crystal	space group	system	functional	formation enthalpy [eV atom⁻¹]	experiment
Ba3P2O6	R-3m	no spin	r2SCAN	-2.8	-
Mg2Cd3S5	I-4m2, tetragonal	-	r²SCAN+rVV10	-1.1	-
Cu2InGaS4	I-42m, tetragonal	-	r²SCAN+rVV10	-0.7	-
BaCa2RuO5	Immm, orthorhombic	-	r2SCAN	-2.5	-
Cd8PbGe7P16	I-4, tetragonal	-	r²SCANh	-0.2	-
YHf4N6	C2/m, monoclinic	-	r2SCAN	-1.8	-
KAg7Rh8S16	Cm, monoclinic	-	r2SCAN	-0.5	-
MgCdZnMnTi4O12	P1, triclinic	-	r²SCAN+U	-2.8	-
PbMg8Cd15S24	P1, triclinic	-	r²SCANh	-1.1	-
Y2AgAl3	Cm, monoclinic	-	r2SCAN	-0.5	-
calcium plumbate	Pbam, orthorhombic	-	r2SCAN	-2.4	-
Ti2Si3	Pmmn, orthorhombic	-	r2SCAN	-0.6	-
Ca4Nb2O9	P2_1/c, monoclinic	-	r2SCAN	-3.2	-
beryllium polonide	R3m, rhombohedral	no spin	r2SCAN	-0.1	-
Nb3Ge2	P4/mbm, tetragonal	-	PBEsol	-0.5	-
A15 Nb3Pb	Pm-3n	-	r2SCAN	0.0	formation enthalpy = -41.6 kJ/mol (high-temperature direct synthesis calorimetry)